Calculated properties

Compound, Symmetry, Case, Theory, Remark, Result, measured
NiTeO2, P1, "Au incorporated on the Ni sublattice (Au_Ni) (4-fold site), sublattice concentration 1/8", HSE06 hybrid DFT, -, calculated widest gap near the Fermi level 0.959 eV; calculated gap between filled and empty levels 0.677 eV; net spin moment of the cell 1 μB; largest spin moment on one atom 1.631 μB, -
MgPb5S2Se4, P-1, "neutral Pb vacancy (next to 6 Se), 36-atom cell", HSE06 hybrid DFT, -, calculated widest gap near the Fermi level 1.005 eV; calculated gap between filled and empty levels 0.000 eV, -
wolframite-type scandium orthotantalate, -, "Nb incorporated on the Sc sublattice (Nb_Sc), sublattice concentration 1/4", B3PW91, -, calculated widest gap near the Fermi level 3.514 eV; calculated gap between filled and empty levels 1.769 eV; net spin moment of the cell 2 μB; largest spin moment on one atom 1.418 μB, -
Sr3Fe3Si2NbO14, P321, "B substituting for Si, 1 in 6", HSE06 hybrid DFT, not the ground state, calculated widest gap near the Fermi level 3.235 eV; calculated gap between filled and empty levels 0.000 eV; net spin moment of the cell 44 μB; largest spin moment on one atom 4.008 μB, -
Ba2ZnO3, C2/c, -, HSE12s, -, calculated widest gap near the Fermi level 4.786 eV; calculated gap between filled and empty levels 4.786 eV, -
RaSnF6, R-3, "neutral F vacancy, 24-atom cell", HISS, -, calculated widest gap near the Fermi level 4.405 eV; calculated gap between filled and empty levels 2.519 eV; net spin moment of the cell 1 μB; largest spin moment on one atom 0.169 μB, -
Zr3Ni4Bi2Sb2, Fmm2, -, HSE06 hybrid DFT, -, calculated widest gap near the Fermi level 0.607 eV; calculated gap between filled and empty levels 0.607 eV, -
ScAlN2, Pmc21, "neutral Al interstitial, 32-atom cell", HSE06 hybrid DFT, "doubtful: the moment doesn't fit the electron count, so bands are partly filled on this k-mesh", calculated widest gap near the Fermi level 2.065 eV; calculated gap between filled and empty levels 0.000 eV; net spin moment of the cell 1.75 μB; largest spin moment on one atom 0.141 μB, -
rock-salt SnTe, Fm-3m, "Fe substituting for Sn, 1 in 16", HISS, doubtful, calculated widest gap near the Fermi level 1.252 eV; calculated gap between filled and empty levels 1.252 eV, "undoped SnTe (rock salt, Fm-3m): band gap = 0.18 eV"
moissanite-6H (carborundum), -, "Cd incorporated on the Si sublattice (Cd_Si) (site 3 of 3), sublattice concentration 1/24", r²SCANh, doubtful, calculated widest gap near the Fermi level 1.220 eV; net spin moment of the cell 0.500 μB; largest spin moment on one atom 0.091 μB, "undoped SiC (6H, P63mc): band gap = 3.0 eV (300 K)"
Pb3CdS4, Imm2, "neutral S monovacancy (V_S) (next to 2 Cd and 3 Pb), 24 atoms/cell", HSE06 hybrid DFT, -, calculated widest gap near the Fermi level 1.008 eV; calculated gap between filled and empty levels 1.008 eV, -
MoOCl3, P21/c, "neutral Cl vacancy (site 2 of 3), 40-atom cell", HSE12, -, calculated widest gap near the Fermi level 2.305 eV; calculated gap between filled and empty levels 2.305 eV; net spin moment of the cell 7 μB; largest spin moment on one atom 0.763 μB, -
Si5Ge4Sn, Cm, "C incorporated on the Sn sublattice (C_Sn), sublattice concentration 1/5", HSE06 hybrid DFT, -, calculated widest gap near the Fermi level 0.888 eV; calculated gap between filled and empty levels 0.888 eV, -
Hg3Zn5S5Se3, P3m1, -, r²SCANh, -, calculated widest gap near the Fermi level 0.720 eV; calculated gap between filled and empty levels 0.720 eV, -
Rb3NaBe2F8, P-3m1, -, B3LYP, -, calculated widest gap near the Fermi level 9.314 eV; calculated gap between filled and empty levels 9.314 eV, -
Ba2AlNbO6 (barium aluminum niobate), P4/mmm, -, B3LYP, -, calculated widest gap near the Fermi level 1.964 eV; calculated gap between filled and empty levels 1.964 eV, -
stannite copper cadmium tin sulphide, -, -, DFT (PBEsol), -, calculated widest gap near the Fermi level 0.389 eV; calculated gap between filled and empty levels 0.029 eV, band gap = 1.38 eV (tetragonal)
InGa7P2As6, Cm, "Sb substituting for As (site 3 of 6), 1 in 12", M06-SX, -, calculated widest gap near the Fermi level 1.213 eV; calculated gap between filled and empty levels 1.213 eV, -
CsHS2O7, P-1, "N incorporated on the O sublattice (N_O) (site 7 of 7), sublattice concentration 1/28", HSE06 hybrid DFT, -, calculated widest gap near the Fermi level 4.444 eV; calculated gap between filled and empty levels 2.997 eV; net spin moment of the cell 1 μB; largest spin moment on one atom 0.554 μB, -
Ga2BP3, Cm, -, B3LYP, -, calculated widest gap near the Fermi level 2.030 eV; calculated gap between filled and empty levels 2.030 eV, -
Mg2CoWO6, R3, "Ni incorporated on the Mg sublattice (Ni_Mg) (site 1 of 2), sublattice concentration 1/8", r²SCAN0, -, calculated widest gap near the Fermi level 4.704 eV; calculated gap between filled and empty levels 4.704 eV; net spin moment of the cell 14 μB; largest spin moment on one atom 2.697 μB, -
Y2MnSe4, I41/amd, "S incorporated on the Se sublattice (S_Se), sublattice concentration 1/16", HSEsol, -, calculated widest gap near the Fermi level 1.532 eV; calculated gap between filled and empty levels 1.532 eV; net spin moment of the cell 20 μB; largest spin moment on one atom 4.555 μB, -
Ga4P3As, Pm, -, r²SCAN+rVV10, -, calculated widest gap near the Fermi level 1.689 eV; calculated gap between filled and empty levels 1.689 eV, "GaP0.75As0.25 (alloy, F-43m): band gap = 2.12 eV (300 K, indirect, single-crystal epitaxial film, optical measurement)"
MgZnAl4O8, R3m, -, LC-ωPBE, -, calculated widest gap near the Fermi level 11.05 eV; calculated gap between filled and empty levels 11.05 eV, -